Q: What does rVV10 give for monoclinic C2H7ClN4O5 in P21/c (P = 6 GPa)?
A: The mean atomic volume is 7.9 Å3/atom.

Task: estimate the rev-vdW-DF2 result for triclinic BrTe in P-1 (using the TeI cell parameters) (remark: doubtful: it relaxed to a cell whose proportions differ from the given one's by over 8%).
Answer: theoretical Eg (direct) 0.922 eV

Task: estimate the PET-OMat-S (machine-learned potential) result for Fe6CoPt2Ni3 in P4mm.
Answer: compression modulus 177 GPa

Task: estimate the r2SCAN result for orthorhombic AgCuIn2S4 in Ama2.
Answer: mean atomic volume 22.8 Å3/atom

Q: What does HSE03 give for Mn6NiBi2 in P-62m (-2% biaxial strain in the (10-10) plane)?
A: The mean atomic volume is 19.7 Å3/atom.

Q: What does PBEsol give for hexagonal BiC2LiZr4 in P-6m2?
A: The theoretical band gap Eg is 0.00 eV.

Task: estimate the HSE06 result for a 2D sheet of ordered MoSSe0.5Te0.5 (both in-plane lattice constants changed by +2.4%).
Answer: theoretical Eg (direct) 1.658 eV, total energy per atom referenced to zero strain 15.91 meV/atom and avg. in-plane σ2D (tension > 0) 3.393 N/m

When MnB (Pnma) at ambient pressure is measured, the volume is 8.58 Å³/atom (diffraction).
Task: estimate the PBEsol result for tetragonal manganese monoboride in I41/amd (P = 10 GPa).
Answer: mean atomic volume 7.7 Å3/atom

Task: estimate the r2SCAN result for tetragonal Cl4Rb2S in I4/mmm.
Answer: elastic constant C33 23.27 GPa, elastic constant C44 8.10 GPa, Poisson's ratio from the Hill-averaged bulk and shear moduli 0.259, longitudinal wave velocity of the polycrystalline aggregate 2.995 km s⁻¹, vt (polycrystal) 1.707 km s⁻¹ and θD from elastic constants 176.9 K

Task: estimate the rev-vdW-DF2 result for monoclinic ordered Hf0.5Ti0.5Se2 in C2 (remark: doubtful: the gap is so narrow that the bands may be crossed or inverted).
Answer: theoretical band gap Eg 0.10 eV

Q: What does PBEsol give for tetragonal Co6PtRh in P4/mmm (-4.5% biaxial strain in (100), no Poisson relaxation)?
A: The DOS near EF (about ±0.2 eV) is 1.357 states/eV per atom, the DOS spin polarization near EF is -24.13 %, the maximum spin magnetic moment on a single atom is 1.572 μB and the mean biaxial stress (tension positive) is -28.68 GPa.

Task: estimate the MACE-MPA-0 (machine-learned potential) result for rhombohedral CdPd6 in R-3.
Answer: mean atomic volume 16.2 Å3/atom

Task: estimate the LDA result for tetragonal Co2PdPt in P4/mmm (+0.5% strain applied along the [001] axis).
Answer: net spin moment 1.08 μB/atom

Task: estimate the LDA (VWN) result for tetragonal CLaMn2Si2 in P4/mmm (moments aligned ferromagnetically).
Answer: DOS near EF (about ±0.4 eV) 0.733 states/eV per atom, DOS spin polarization near EF -1.75 % and maximum spin magnetic moment on a single atom 0.067 μB

Q: What does B1WC give for Rb2Na2Ag2SbP in Pm?
A: The threshold energy for strong absorption (10 per micrometer) is 2.068 eV, the reflectance at 589 nm is 33.76 %, the real refractive index (589 nm) is 3.684, the extinction coefficient k at 589 nm is 0.556, the real refractive index (193 nm) is 0.898 and the extinction coefficient k at 193 nm is 1.547.

Q: What does MACE-MPA-0 (machine-learned potential) give for rhombohedral Eu3SnTe5Zn in R3m?
A: The mean atomic volume is 32.7 Å3/atom.